Computed values

* InSnGaF6 (P3, No. 143): hybrid DFT (HSE06) theoretical energy band gap 3.93 eV
* Hf8Co2MgAg (I4/mmm, No. 139): DFT (PBEsol) theoretical energy band gap 0.00 eV
* BaTiNb2O8 (P-3m1, No. 164), uniaxial strain ε = +3% along [11-20]: DFT (PBEsol) theoretical energy band gap 2.94 eV
* ordered KCuSe0.25S0.75 (Imm2, No. 44), -1.2% (010) biaxial strain: DD-RSH-CAM theoretical energy band gap 2.03 eV
* Hf2NbCN (R3m): HISS theoretical energy band gap 0.00 eV
* KAgBr2 (P4/nmm): hybrid DFT (HSE06) theoretical energy band gap 2.82 eV
* AgSb2Sn (P4mm): SCAN theoretical energy band gap 0.00 eV
* Ru2Al3 (I4/mmm, No. 139): DFT (r2SCAN) theoretical energy band gap 0.00 eV
* HgZn5S5Se (P3m1, No. 156): LAK theoretical energy band gap 1.59 eV
* ordered Sc0.5In0.5N (R-3m, No. 166): hybrid DFT (HSE06) theoretical energy band gap 3.12 eV
* Si5C (P-6m2, No. 187), uniaxial strain ε = -3% along [1-100]: WC theoretical energy band gap 0.00 eV
* AlGaTe3 (P2_1/m, No. 11): r2SCAN+D3(BJ) theoretical energy band gap 0.99 eV
* Ti2Ir3Ga (P4/mmm): revTPSS theoretical energy band gap 0.00 eV
* CsPbCO3F (P-6m2, No. 187): PBEsol+SOC theoretical energy band gap 2.78 eV [measured: optical gap 4.15 eV (at an unstated temperature, by UV-visible diffuse reflectance)]
* SrPbCu2Sb2 (P-3m1, No. 164): MS2 theoretical energy band gap 0.00 eV
* Co2AlGe2 (P-3m1, No. 164), +2% (0001) biaxial strain: HSEsol+SOC theoretical energy band gap 0.00 eV
* NaInO2 (R3m): mTASK theoretical energy band gap 4.04 eV [measured: NaInO2 (rhombohedral delafossite, R-3m): band gap 3.9 eV (powder, diffuse reflectance spectroscopy)]
* Co2Al2Ge (P-3m1, No. 164): optB88-vdW theoretical energy band gap 0.00 eV
* ZrIr2As2 (I4/mmm, No. 139): hybrid DFT (HSE06) theoretical energy band gap 0.00 eV
* TiGeAs (P4/nmm, No. 129): rSCAN theoretical energy band gap 0.00 eV
* Nb3VSn2 (Amm2, No. 38), at the lattice parameters of HfNb3Sn2: LAK theoretical energy band gap 0.00 eV
* Cd2Zn3O5 (Cm): hybrid DFT (HSE06) theoretical energy band gap 1.63 eV [measured: Cd0.4Zn0.6O (alloy, wurtzite, P63mc): optical gap 2.95 eV (direct, electrodeposited polycrystalline film, optical transmission)]
* Hf2SnPtSe8 (P2/m, No. 10), uniaxial strain ε = -2.4% along [100]: SCAN+rVV10 theoretical energy band gap 0.00 eV
* Zr2CoSi2 (C2/m, No. 12): DFT (PBEsol) theoretical energy band gap 0.00 eV